Task: estimate the WC result for trigonal ZnCd2Te3 in P3m1.
Answer: volume per atom 32.1 Å^3/atom

Task: estimate the r²SCAN+rVV10 result for rhombohedral ZnPSe3 in R-3.
Answer: volume per atom 22.8 Å^3/atom

Q: What does MACE-MPA-0 (machine-learned potential) give for tetragonal Pb4SeTe3 in P4/mmm?
A: The volume per atom is 34.2 Å^3/atom.

Q: What does AM05 give for monoclinic CdMgTeS in Cm?
A: The volume per atom is 28.4 Å^3/atom.

Q: What does CAM-B3LYP+SOC give for monoclinic LaTeF in C2/m?
A: The volume per atom is 29.3 Å^3/atom.

Task: estimate the r2SCAN result for MgZn2O3 in I-4m2 (-1% biaxial strain in the (001) plane).
Answer: volume per atom 11.8 Å^3/atom

Q: What does EAM (force field) give for cubic Al2NiPt in Fm-3m?
A: The volume per atom is 13.8 Å^3/atom.

Q: What does HISS give for monoclinic AgIrLa2 in P21/m?
A: The volume per atom is 27.3 Å^3/atom.

Task: estimate the PET-OMat-S (machine-learned potential) result for orthorhombic MoBaO4 in Cmcm.
Answer: volume per atom 20.0 Å^3/atom
In the lab, MoBaO4 (I41/a) shows a volume of 16.67 Å³/atom (298 K, diffraction).

Q: What does MACE-MPA-0 (machine-learned potential) give for rhombohedral Li2Si in R-3m?
A: The volume per atom is 17.0 Å^3/atom.

Task: estimate the PBEsol result for hexagonal CuPdLa2Ge2 in P-6m2 (P = 3 GPa).
Answer: volume per atom 21.2 Å^3/atom

Task: estimate the PET-OMat-S (machine-learned potential) result for GaSb (P = 1.5 GPa).
Answer: volume per atom 29.1 Å^3/atom

Q: What does MS0 give for cubic PbZrBa2O6 in Fm-3m ([111] axis strained uniaxially by +0.5%)?
A: The volume per atom is 15.4 Å^3/atom.

Task: estimate the rev-vdW-DF2 result for monoclinic CdAg2SiSTe3 in Cm.
Answer: volume per atom 29.6 Å^3/atom

Q: What does SOGGA give for FePt5 in Cmmm?
A: The volume per atom is 14.4 Å^3/atom.

Q: What does HSE06 give for tetragonal Ni2SrSi2N in I4/mmm?
A: The volume per atom is 14.3 Å^3/atom.